First-principles data

zinc-blende GaAs (space group F-43m) | AM05 (remark: doubtful: the gap is so narrow that the bands may be crossed or inverted) | calculated smallest direct gap: 0.143 eV [expt.: band gap 1.35 eV (direct)]
AuCl, isolated sheet | WC | mean electron effective mass: 3.03 electron masses
ScN (space group P6₃/mmc, hexagonal), biaxial ε∥ = +1.5%, (0001) plane | GW (G0W0@PBE) | calculated smallest direct gap: 2.167 eV [expt.: unstrained ScN (rock-salt, Fm-3m): smallest direct gap 2.1 eV]
Y2Sc4AlN7 (space group Imm2) | DFT (PBE) | calculated band gap: 0.22 eV
ordered Cd₃As₁.₅P₀.₅ (space group R3̄m, rhombohedral) | DFT (PBEsol) | lattice constant a: 8.812 Å | lattice constant c: 11.11 Å | density: 6.206 g/cm³ | mean distance to the nearest neighbour: 2.682 Å
IrCoCuAl (space group F4̄3m, cubic) | DFT-LDA | net magnetic moment: 0.23 μB per atom
ordered Mg₀.₅Cd₀.₅SnO₃ (space group R3, rhombohedral), biaxial ε∥ = +0.75%, (101̄0) plane | PBEsol+D3 | calculated band gap: 1.61 eV
wurtzite AlSb | PET-OMAD-S (machine-learned potential) | energy relative to the zinc blende structure: 3.57 meV/atom
HfSi₅N₈ (space group I4̄, tetragonal) | GFN1-xTB (tight binding) | volume: 11.0 Å³ per atom
Ca₂LaNbO₆ (space group Fm3̄m, cubic) | DFT (PBE) | mean electron effective mass: 0.66 electron masses
ordered PbTe₀.₅S₀.₅ (space group Ima2, orthorhombic) | DFT (PBEsol) | density: 8.233 g/cm³ | mean distance to the nearest neighbour: 2.969 Å | lattice constant a: 7.545 Å | lattice constant b: 7.545 Å | lattice constant c: 8.136 Å | mean distance from the Pb site to its 2 nearest neighbours: 2.859 Å
B1 BaO | rigid-ion Morse (force field) | bulk modulus: 57 GPa [expt.: bulk modulus 69 GPa (NaCl type, mean cation polyhedral modulus, equals crystal's by symmetry)]
K₆BiAs (space group P4/mmm, tetragonal) | DFT (PBE) | calculated smallest direct gap: 0.269 eV
ordered Mg₀.₅Zn₀.₅O (space group P4/mmm, tetragonal) | DFT (PBEsol) | lowest optical phonon at the zone centre (negative if imaginary): 185.3 cm⁻¹ | mean electronic relative permittivity: 4.274
ordered Sn₀.₁₂₅Si₀.₈₇₅C (space group Pm, monoclinic), +6.75% shear, axes [010] and [001] | r2SCAN meta-GGA | static dielectric constant: 10.6
GeSi₂O₆ (space group C2, monoclinic), +0.5% strain applied along the [010] axis | rigid-ion Morse (force field) | energy relative to the unstrained cell: 0.069 meV/atom | uniaxial stress, positive in tension: 0.320 GPa
MgSb₂O₆ (space group P4₂/mnm, tetragonal) | DFT (PBE) | lowest optical phonon at the zone centre (negative if imaginary): 108.2 cm⁻¹
BaMgBiCl (space group P4/nmm), at 1 GPa | DFT (PBEsol) | density of states within about 0.2 eV of the Fermi level: 0.290 states/eV per atom
GaAl2N3 (space group P3m1), +1% biaxial strain in the (0001) plane | PBE+D3(BJ) | calculated smallest direct gap: 2.822 eV [expt.: GaAl2N3 (alloy, P63mc): band gap 4.87 eV (film, optical transmittance and reflectance)]
Hg₃Sb (space group Pmmm, orthorhombic), at 2 gigapascals | DFT (PBE) | density of states within about 0.2 eV of the Fermi level: 0.424 states/eV per atom | mean Fermi velocity: 9.207 10⁵ m/s
RuCuAl (space group F4̄3m, cubic) | PET-OMat-S (machine-learned potential) | lowest optical phonon at the zone centre (negative if imaginary): 207.5 cm⁻¹
ordered In₀.₄Ga₀.₂Al₀.₄As (space group R3m, rhombohedral) | DFT (PBEsol) | volume: 24.9 Å³ per atom
ordered Mg₀.₂₅Cd₀.₅Zn₀.₂₅S (space group Cm, monoclinic), in the MgCd₂ZnSe₄ lattice | TPSS | calculated band gap: 1.52 eV
CoCdSi₂As₂ (space group R3m, rhombohedral) | r2SCAN meta-GGA | calculated band gap: 0.00 eV